According to DFT-HSE06, orthorhombic Zr4CN (No. 65) has an electronic DOS in a window of about ±0.2 eV centered on the Fermi energy of 0.427 states/eV per atom. At the PBEsol+DMFT level, cubic MnGa4 (No. 229) (+2% equibiaxial strain in (111), other strain components zero) shows a largest lasting magnetic moment of any d shell in the paramagnetic regime of 0.773 Bohr magnetons, a maximum instantaneous local moment of a d shell of 2.062 Bohr magnetons and a quasiparticle mass enhancement of 1.814. At the DFT-r2SCAN level, half-Heusler LuPtBi (F-43m) shows a Poisson's ratio νH in the Hill approximation of 0.309, a polycrystalline P-wave velocity of 3.526 km s⁻¹, a S-wave velocity of the polycrystalline material of 1.854 km s⁻¹ and a θD^el of 213.2 K. Measurements on LuPtBi (F-43m) find a Debye temperature of 190 K (cubic half-Heusler, calorimetric, specific heat). At the rVV10 level, rhombohedral YZnAsS (No. 166) shows a bulk modulus of 64 GPa.